DFT results

When rock salt LaN [Fm-3m] is calculated with PBEsol, the volume is 18.1 Å³/atom. When LaN (Fm-3m) is measured, the volume is 18.30 Å³/atom (diffraction).
We ran PBE on D03 Fe3Si and found that its volume is 11.0 Å³/atom. Experiment gives Fe3Si (Fm-3m) a volume of 11.34 Å³/atom (diffraction).
We ran PBEsol on CaAu2ZrS4 [Pc] and found that its volume is 22.0 Å³/atom.
When RhNiAuZn [F-43m] is calculated with PET-OMat-S (machine-learned potential), the volume is 14.1 Å³/atom.
When TaVO5 [Pmm2] is calculated with PET-MAD-S 1.6 (machine-learned potential), the volume is 12.9 Å³/atom. As measured, TaVO5 (Pnma) has a volume of 16.19 Å³/atom (diffraction).
When InGa2N3 [P3m1] (biaxial ε∥ = -1%, (0001) plane) is calculated with PET-OMat-S (machine-learned potential), the volume is 13.0 Å³/atom.
When PbSnO2 [P4mm] is calculated with PBE+D3(BJ), the volume is 18.7 Å³/atom.
When HgSiBi2 [P3m1] (at 1.5 GPa) is calculated with PBEsol, the volume is 32.7 Å³/atom.